First-principles data

formula & symmetry & system & theory & remark & result & experimental value \\
\hline
C$_2$SiTa & R3m & - & DFT (PBEsol) & - & V/N 12.2 Å^3/atom & - \\
stannite Cu$_2$SiTe$_4$Zn & - & - & evGW0@r2SCAN & - & calculated E$_g$^dir 0.935 eV & band gap 1.47 eV (tetragonal) \\
BaCu2Ni & R3m & - & hybrid DFT (HSE06) & - & DOS within ~0.2 eV of E$_F$ 0.400 states/eV per atom; Fermi-surface average of v$_F$ 6.353 10⁵ m/s & - \\
Pd$_2$V & Immm & - & DFT (r2SCAN) & - & V/N 14.1 Å^3/atom & volume 14.18 Å³/atom (diffraction) \\
CrMn$_2$Ni & Fm$\bar{3}$m & +1.2% isotropic strain within the (001) plane & DFT (PBEsol) & doubtful & total magnetic moment per atom 1.03 Bohr magnetons per atom & - \\
CoGaGe & F-43m & - & DFT (r2SCAN) & - & E$_f$ -0.07 eV/atom & - \\
Cu$_2$Ti & Cmcm & - & DFT (PBEsol) & - & DOS within ~0.2 eV of E$_F$ 0.550 states/eV per atom & - \\
BaCuSi & P-6m2 & - & DFT (PBEsol) & - & electrical resistivity at 300 K 36.5 μΩ·cm & - \\
wurtzite SeZn & - & - & r2SCAN+D3(BJ) & doubtful: it includes the strain energy of another functional's geometry & total energy per atom referenced to the zinc-blende (B3) structure 4.65 meV atom⁻¹ & - \\
IrMoO$_6$Ru & P3m1 & (0001)-plane biaxial strain: +1%, cell clamped out of plane & DFT (r2SCAN) & - & total magnetic moment per atom 0.21 Bohr magnetons per atom & - \\
sinoite (N$_2$OSi$_2$) & - & +2.25% [001]/[100] shear strain & DFT (PBEsol) & - & lowest zone-center optical phonon frequency (negative if imaginary) 177.7 cm-1; mean clamped-ion dielectric constant 3.406; n$_∞$ (orientational average) 1.845 & unstrained N2OSi2 (Cmc21): refractive index 1.74 (at 589 nm, least principal value) \\
S$_4$Sc$_2$Sn & C2/m & - & HISS & - & V/N 23.5 Å^3/atom & - \\
CoV & Pm$\bar{3}$m & - & WC & - & total magnetic moment per atom 0.93 Bohr magnetons per atom & - \\
ordered BeSe$_{0.5}$Te$_{0.5}$ & I$\bar{4}$2d & +1.5% isotropic strain within the (100) plane & vdW-DF-cx & - & V/N 20.1 Å^3/atom & - \\
AcKSe$_4$Sn$_2$ & I4/mmm & - & DFT (r2SCAN) & - & effective mass of electrons 0.12 m0 & - \\
Br$_6$Li$_2$SbTl & R$\bar{3}$ & - & hybrid DFT (HSE06) & - & E$_f$ -1.17 eV/atom & - \\